Calculated properties

r2SCAN predicts that orthorhombic Fe3W in Cmcm has a maximum local moment m_max of 2.80 Bohr magnetons, a net magnetization of 1.43 T, an absolute value of the spin polarization at E_F of 22 % and a min(E_non-FM) − E_FM of 79 meV per magnetic atom. SCAN gives orthorhombic aluminum chloride oxide in Pmmn a calculated E_g of 6.7 eV. r2SCAN predicts that NbRuIn2Sn3 in Pmmm has a net spin moment of 0.0 μB/atom. HSE06 predicts that monoclinic RuInO4 in P2/c has a calculated E_g of 2.2 eV. r2SCAN gives triclinic ScCuSrF6 in P-1 a density ρ of 4.24 g/cm3, an energy above the convex hull of competing phases of 84 meV atom⁻¹, a cohesive energy of the solid of 5.21 eV per atom and a total DOS at the Fermi energy of 0.09 per eV per atom. r2SCAN gives hexagonal Ti4GaN3 in P63/mmc a formation energy of -1.7 eV per atom. r2SCAN gives SrSn2O5 in Cmmm a density ρ of 6.34 g/cm3, an energy above the convex hull of competing phases of 133 meV atom⁻¹ and a cohesive energy of the solid of 4.93 eV per atom. PBEsol predicts that orthorhombic Pd2Mg2H (010) in Cmce has a surface energy of 1.1 J/m². r2SCAN gives Zr4Sb2O13 in Cc (no spin) a volume per atom of 12 Å³/atom. Experimentally, ZnCo2O4 (Fd-3m) has an optical gap of 2.26 eV (film, optical transmission). HSE06 predicts that ZnCo2O4 in Fd-3m (no spin) has a calculated E_g of 4.0 eV. r2SCAN+rVV10 gives LaGaTe3 in P-1 a calculated E_g of 0.0 eV. r2SCAN+U+rVV10 predicts that orthorhombic Ni3BiO6 in Pbcm (remark: the magnetic order is undecided) has a net spin moment of 0.3 μB/atom. r2SCAN gives monoclinic GaBa2Se3 in C2/m a volume per atom of 36 Å³/atom. r2SCAN gives monoclinic CdIrFe3 in P2/m a calculated E_g of 0.0 eV. r2SCAN gives rhombohedral Mg3B2N4 in R-3m a volume per atom of 13 Å³/atom. HSE06 gives Ra2RhO5 in Pnma a calculated direct gap E_g^dir of 1.62 eV. r2SCAN+rVV10 gives cubic SnHgSr in F-43m a net spin moment of 0.0 μB/atom. Measurements on Al7Mn3Sc3Si5 (P63/mmc) find a volume of 15.24 Å³/atom (299 K, diffraction). r2SCAN predicts that hexagonal Al7Mn3Sc3Si5 in P63/mmc has a volume per atom of 15 Å³/atom. r2SCAN predicts that orthorhombic Ru2CaO6 in Pnma has a formation energy of -1.7 eV per atom. r2SCAN gives BaCr2Te4 in P21/m a density ρ of 5.43 g/cm3, an energy above the convex hull of competing phases of 25 meV atom⁻¹ and a cohesive energy of the solid of 3.49 eV per atom. r2SCAN predicts that monoclinic Zn3Tb2Ge5 in Pm has a formation energy of -0.4 eV per atom. a learned potential predicts that tetragonal Be3Zn3Se4S2 in I-42d has a MLIP-relaxed energy of the most stable alternative polymorph from a structure search relative to the MLIP-relaxed crystal of -4 meV atom⁻¹. r2SCAN+U gives Ca2Cu3Mn3Tc8O24 in Pmmm a formation energy of -1.8 eV per atom. r2SCAN predicts that tetragonal Zn2Fe5V3 in P4/nmm (remark: the magnetic order is undecided) has a maximum local moment m_max of 2.68 Bohr magnetons, a net magnetization of 0.00 T and an absolute value of the spin polarization at E_F of 0.00 %.